Calculated properties

r2SCAN+D3(BJ) predicts that Al1 As4 Ga1 In2 (No. 111) (remark: doubtful: it includes the strain energy of another functional's geometry) has an energy of mixing from In3GaAs4 and Al3GaAs4 in the P-43m structure of 7.638 meV/atom.
PBEsol predicts that Al4 Cu1 Pt1 (No. 97) has a lattice constant a of 6.088 Å, a lattice constant c of 4.932 Å, a density of 6.660 g/cm³, a mean distance to the nearest neighbour of 2.560 Å and a mean distance from Pt to its 10 nearest neighbours of 2.579 Å.
PBEsol predicts that Ga1 O3 Sc1 (No. 148) (remark: doubtful: the cell and its end members may not have kept one structure) has an energy of mixing from Sc2O3 and Ga2O3 in the R-3 structure of 32.76 meV/atom.
BLYP gives the (10-10) facet of delta′-NbN (7.7 Å thick film) a work function of 2.76 eV. Experiment gives NbN (phase not stated) a work function of 3.92 eV.
MACE-MPA-0 (machine-learned potential) gives the V_C (q = 0) defect (site 3 of 4) in C3 Nb2 Ta1 (No. 10) (vs. pure elements, 24 atoms/cell) a formation energy of 0.26 eV.
PET-MAD-S 1.6 (machine-learned potential) predicts that C1 In2 Te1 (No. 160) has a bulk modulus of 56 GPa.
MACE-MPA-0 (machine-learned potential) predicts that the V_S (q = 0) defect (site 2 of 4) in Hg1 S1 Se1 Zn1 (No. 156) (vs. pure elements, 48 atoms/cell) has a formation energy of 1.20 eV.
MACE-MPA-0 (machine-learned potential) gives Ba2 H3 N1 O6 (No. 189) a volume of 13.8 Å³/atom. Experiment gives it a volume of 13.09 Å³/atom (150 K, diffraction).
r2SCAN+rVV10 gives the (001) facet of La1 Mn1 Si2 (No. 63) (8.0 Å thick film) (remark: doubtful) a work function of 3.70 eV.
r2SCAN gives the V_Ta (q = 0) defect in Ba1 O6 Ta3 (No. 8) (vs. pure elements, 30 atoms/cell) (remark: doubtful: it includes the strain energy of another functional's geometry) a formation energy of -0.12 eV.
PBE gives the In_Cd defect in Cd1 O2 Zn1 (No. 156) (sublattice concentration 1/9) a lattice constant a of 3.449 Å, a lattice constant c of 5.688 Å, a mean distance from the doped site to its 4 nearest neighbours of 2.095 Å and a change in volume per atom of 0.110 %.
HSE06@PBE gives the (100) surface of GeSiO4 (Pmn21) (5.6 Å film) a calculated band gap of 4.66 eV.
r2SCAN predicts that the Cd_Mg (q = 0) defect in Cd2 Mg2 Se1 Te3 (No. 47) (vs. pure elements, 32 atoms/cell) has a formation energy of 1.27 eV.
HSE06@PBE predicts that the (001) facet of Hf1 O4 Zr1 (No. 14) (5.4 Å thick film) has a calculated band gap of 5.23 eV.
GLLB-SC predicts that As1 Cd1 Se3 (No. 148) has a hole mass (harmonic mean over directions) of 0.754 m_e.
PBE gives the V_O (q = 0) defect (site 4 of 8) in La1 O8 Sc1 Ta2 (No. 8) (vs. pure elements, 24 atoms/cell) a formation energy of 6.33 eV.
r2SCAN+rVV10 gives Cr1 Hf1 N3 Ti1 (No. 44) a net magnetic moment of 0.38 μB/atom.
LDA gives a 2D slab of S5 Ta2 (No. 12) (1-layer slab) (remark: doubtful: it includes the strain energy of another functional's geometry) a formation energy of -0.94 eV/atom.
revPBE gives the (100) facet of Hg1 Mn2 S3 (No. 44) (4.1 Å thick film) an ionization energy of 4.41 eV.
WC predicts that Al1 Ga1 In1 P3 (No. 8) has a calculated smallest direct gap of 1.523 eV.
PBE+D3 gives a 2D slab of Sb2 Se3 an ionization energy of 5.29 eV.
LDA gives the (010) facet of Cu1 Li1 Nb1 Zr1 (No. 25) (10.9 Å thick film) a density of states within about 0.2 eV of the Fermi level of 0.912 states/eV per atom.
TPSS predicts that the Bi_Se (q = 0) defect in a sheet of Bi2 Se1 Te2 (vs. pure elements, 35 atoms/cell) (remark: doubtful: it includes the strain energy of another functional's geometry) has a formation energy of 2.02 eV.
PET-MAD-S 1.6 (machine-learned potential) gives Ca1 Ga2 Pb2 Zr1 (No. 38) a lowest optical phonon at the zone centre (negative if imaginary) of 37.15 cm⁻¹.